First-principles data

At the r²SCAN level, MnKF4 [C2/c] (remark: the magnetic order is undecided) shows a site magnetic moment (max.) of 3.21 μ_B, a magnetization of 0.54 T and a lowest energy among non-FM spin configurations, referenced to FM of 0.0 meV per magnetic atom. In the lab, MnKF4 (P21/c) shows an ordered moment of 3.06 μB (for Mn, low temperature, neutron diffraction). At the r²SCAN+U level, Mn3WO6 [R3] shows a site magnetic moment (max.) of 4.19 μ_B, a magnetization of 0.51 T and a lowest energy among non-FM spin configurations, referenced to FM of -33 meV per magnetic atom. In the lab, Mn3WO6 (R3) shows an ordered moment of 4.4 μB (Ni3TeO6-type, for Mn, 5 K, neutron powder diffraction). According to GGA-PBE, PdMnAs [F-43m] has a site magnetic moment (max.) of 3.85 μ_B, a magnetization of 0.88 T, an abs(P(EF)) of 54 % and a lowest energy among non-FM spin configurations, referenced to FM of 135 meV per magnetic atom. At the GGA-PBEsol level, K2NbP2 [Ibam] (remark: the magnetic order is undecided) shows a site magnetic moment (max.) of 0.50 μ_B, a magnetization of 0.00 T, an abs(P(EF)) of 0.0 % and a lowest energy among non-FM spin configurations, referenced to FM of -2 meV per magnetic atom. At the r²SCAN level, Fe2CuTl2Li3Se6 [P2] shows a site magnetic moment (max.) of 3.32 μ_B and a magnetization of 0.00 T. At the r²SCAN+U level, TlMn2OF7 [Imm2] (remark: the magnetic order is undecided) shows a site magnetic moment (max.) of 3.31 μ_B, a magnetization of 0.63 T and a lowest energy among non-FM spin configurations, referenced to FM of 1 meV per magnetic atom. At the r²SCAN level, CuNiMn2As2 [P-4m2] shows a site magnetic moment (max.) of 3.97 μ_B, a magnetization of 1.12 T, an abs(P(EF)) of 100 % and a lowest energy among non-FM spin configurations, referenced to FM of 110 meV per magnetic atom. According to PBE+U, Cr3BaO6 [C2/m] (remark: the magnetic order is undecided) has a site magnetic moment (max.) of 2.31 μ_B, a magnetization of 0.66 T, an abs(P(EF)) of 100 % and a lowest energy among non-FM spin configurations, referenced to FM of 1 meV per magnetic atom.